Simulation summary

With PBEsol, we obtain for ScCuSSe (C2/m) (remark: without LO-TO splitting) an ω$_{max}$(Γ) of 311 cm⁻¹. Calculations on TiPt$_5$ (Cmmm) with r²SCAN yield a heat of formation of -0.66 eV atom⁻¹. With HSE06, we obtain for Ba$_2$NbN$_3$(001) (C2/c) (19.7 Å slab) a surface energy σ of 0.67 J/m². With HSE06, we obtain for MnPd$_4$CuNi$_3$ (Fmm2) an electronic density of states near the Fermi level (within about 0.4 eV) of 0.271 states/eV per atom, a spin polarisation in the vicinity of the Fermi level of -23.18 % and a maximum spin magnetic moment on a single atom of 4.156 Bohr magnetons. Calculations on a sheet of Cr2Se2ClI (Pmm2) (2 layers) with r²SCAN+rVV10 yield a cleavage energy E$_{cl}$ of 0.28 J/m². With HSE06, we obtain for Mn$_2$Ga$_2$S$_5$ (P-3m1) (remark: not the ground state) a calculated maximum bandgap in the neighbourhood of the Fermi energy of 1.065 eV, a calculated gap between the highest occupied and lowest unoccupied levels of 1.065 eV and a maximum spin magnetic moment on a single atom of 4.545 Bohr magnetons. Experimentally, it has a band gap of 1.58 eV (powder, diffuse reflectance). With r²SCAN, we obtain for La$_4$Ag$_3$Sn(100) (I4/mmm) (10.8 Å slab) a surface energy σ of 0.79 J/m². Calculations on the (001) surface of Mg8PdAu2 (Immm) (6.2 Å film) with r²SCAN+SOC (remark: doubtful: it includes the strain energy of another functional's geometry) yield a surface energy σ of 0.97 J/m².